Computed values

DFT-r2SCAN run on Ac2O3 (P-3m1) finished: atomic volume = 18 Å3/atom; vs measured: volume = 18.16 Å³/atom (diffraction)